{"compound": "AlGaB2N4", "space_group": "Amm2", "system": "neutral Vac_N center (next to 2 B), 32-atom cell", "method": "HSE06@PBE", "calculated widest gap in the density of states around EF [eV]": 2.395, "calculated occupied-unoccupied gap [eV]": 0.978, "total magnetic moment per cell [μB]": 1, "maximum spin magnetic moment on a single atom [μB]": 0.064}
{"compound": "BiSc2O4Cl", "space_group": "P4/mmm", "method": "DFT (PBEsol)", "compression modulus [GPa]": 106}
{"compound": "AgAu3", "space_group": "R-3m", "method": "WC", "remark": "doubtful", "N(E) within ~0.4 eV of EF [states/eV per atom]": 0.353}
{"compound": "Sn2SeTe", "space_group": "R-3m", "system": "neutral Se_i center, 28-atom cell", "method": "DFT (PBEsol)", "calculated occupied-unoccupied gap [eV]": 0.000}
{"compound": "Ni4Pd", "space_group": "R-3m", "method": "MEAM (force field)", "remark": "without LO-TO splitting", "top zone-centre optical mode [cm-1]": 293}
{"compound": "Sr3BaF8", "space_group": "Pm-3m", "system": "neutral Vac_F center, 24-atom cell", "method": "r2SCAN meta-GGA", "mean outward NN displacement Δr around the defect [Å]": 0.007, "maximum host-atom displacement Δr_max [Å]": 0.034}
{"compound": "WSTe", "space_group": "P3m1", "system": "As substituting for Te (site 1 of 4), 1 in 12", "method": "r²SCAN+D3(BJ)", "remark": "doubtful", "N(E) within ~0.4 eV of EF [states/eV per atom]": 0.174}
{"compound": "PbCdO2 (010)", "space_group": "P2_1/m", "system": "8.0 Å film", "method": "DFT (PBE)", "EA [eV]": 2.98}
{"compound": "bct carbon (101)", "space_group": "I4/mmm", "system": "10.8 Å film, hydrogen-capped", "method": "r²SCAN+D4", "calculated energy gap [eV]": 2.43, "measured": "bulk C (diamond II, Fd-3m): band gap = 5.47 eV"}
{"compound": "Y2Si2O7", "system": "(110) film, about 11 Å thick, with Se for the outermost O", "method": "DFT (PBE)", "ionization potential [eV]": 6.45}
{"compound": "zinc-blende SiGe", "space_group": "F-43m", "system": "(110) surface, 5.9 Å film, hydrogen-capped", "method": "DFT-LDA", "EA [eV]": 3.20}
{"compound": "elemental iron (Fe)", "space_group": "Fm-3m", "method": "DFT (PBE)", "remark": "doubtful", "magnetic moment [μB/atom]": 0.01, "measured": "Fe (bcc, Im-3m): saturation moment per atom = 2.2 μB"}
{"compound": "YScAlN3", "space_group": "P3m1", "system": "(11-20) surface, 9.5 Å film", "method": "DFT (PBE)", "ionization potential [eV]": 3.10}
{"compound": "ZnHgSeTe", "space_group": "R3m", "system": "In_Zn center, 1 in 7", "method": "r2SCAN meta-GGA", "calculated occupied-unoccupied gap [eV]": 0.000}
{"compound": "In5CuSe8", "space_group": "I-4m2", "system": "Co_In center (6-fold site), 1 in 10", "method": "r2SCAN meta-GGA", "unit-cell edge length a [Å]": 7.878, "c [Å]": 11.12, "doped-site bond distance d_avg, averaged over the 6 nearest neighbours [Å]": 2.480, "volumetric strain based on volume per atom [%]": -3.412}
{"compound": "B2 RuSc", "method": "DFT (PBE)", "E_form [eV per atom]": -0.51, "measured": "formation enthalpy = -89 kJ/mol (powder, direct synthesis calorimetry)"}
{"compound": "AlInN2 (11-20)", "space_group": "P3m1", "system": "6.6 Å film", "method": "PBE0@PBE", "ionization potential [eV]": 6.58}
{"compound": "zinc-blende SnGe (110)", "system": "6.5 Å film, hydrogen-capped", "method": "DFT (PBE)", "EA [eV]": 3.69}
{"compound": "1T-platinum(IV) selenide", "system": "atomically thin sheet, 1 layer", "method": "DFT-LDA", "EA [eV]": 4.63}
{"compound": "NiPdFeMn (110)", "space_group": "P4mm", "system": "3.8 Å film", "method": "r2SCAN meta-GGA", "vacuum work function [eV]": 4.47}
{"compound": "Ga3InPAs2Sb", "space_group": "Pmm2", "method": "DFT (PBEsol)", "E_form [eV per atom]": -0.23}
{"compound": "epsilon-iron monosilicide (001)", "system": "4.4 Å film", "method": "PET-OMat-S+D3(BJ) (machine-learned potential)", "γ_surf [J m-2]": 2.89}
{"compound": "Ga4AsP3", "space_group": "P-43m", "method": "DFT (PBEsol)", "atomic volume [A^3/atom]": 20.7}
{"compound": "NiAs-type MoN", "space_group": "P63/mmc", "system": "(10-10) surface, 7.5 Å film", "method": "DFT (PBE)", "N(E) within ~0.2 eV of EF [states/eV per atom]": 0.854}
{"compound": "aluminium thiophosphate (AlPS4)", "space_group": "P222", "system": "Br_S center (site 2 of 2), 1 in 16", "method": "PBE+D3(BJ)", "total magnetic moment per cell [μB]": 1, "maximum spin magnetic moment on a single atom [μB]": 0.230}
{"compound": "CdBe3O4", "space_group": "Pm", "system": "Ag_Cd center, 1 in 4", "method": "PBEsol0", "remark": "doubtful", "calculated widest gap in the density of states around EF [eV]": 1.882}
{"compound": "Mg2Na2SbP", "space_group": "Cm", "method": "DFT (PBEsol)", "effective mass of electrons [m_0]": 0.10}
{"compound": "Ge7Sn", "space_group": "P3m1", "system": "under +3% of biaxial strain in the (0001) plane", "method": "DFT (PBE)", "unit-cell edge length a [Å]": 4.279, "c [Å]": 13.47}
{"compound": "OsSbSe", "space_group": "P21/c", "system": "(001) surface, 8.8 Å film", "method": "DFT (PBE)", "vacuum work function [eV]": 4.63}
{"compound": "In8Te3Se3S2", "space_group": "P3m1", "system": "Si_In center (site 4 of 8), 12.5% Si", "method": "DFT-LDA", "remark": "doubtful", "total magnetic moment per cell [μB]": 0.172, "maximum spin magnetic moment on a single atom [μB]": 0.099}
{"compound": "B19 CdMg (110)", "system": "6.9 Å film", "method": "DFT (PBEsol)", "remark": "doubtful: it includes the strain energy of another functional's geometry", "γ_surf [J m-2]": 0.84}
{"compound": "CrAlZnS4", "space_group": "Imma", "method": "PET-OMat-S (machine-learned potential)", "ΔE_mix vs. I41/amd ZnCr2S4 and I41/amd ZnAl2S4 [meV atom⁻¹]": -1.397}